Computed values

Calculations on cubic zirconium dioxide with WC yield a theoretical smallest direct gap of 3.648 eV. Experiment gives ZrO2 (monoclinic, P21/c) a smallest direct gap of 5.3 eV (electron energy loss spectroscopy).

Calculations on a 2D sheet of MoSTe (strained +1.5% along both in-plane axes) with HSE06@PBE yield a theoretical smallest direct gap of 1.847 eV.